Calculated properties

At the WC level, Ga2InBAs4 (Pm, no. 6) shows a calculated band-gap energy of 0.00 eV. According to MS0, RhNb3 (Fm-3m, no. 225) has a cell volume per atom of 16.5 A^3/atom. In the lab, RhNb3 (Pm-3n) shows a volume of 16.73 Å³/atom (diffraction).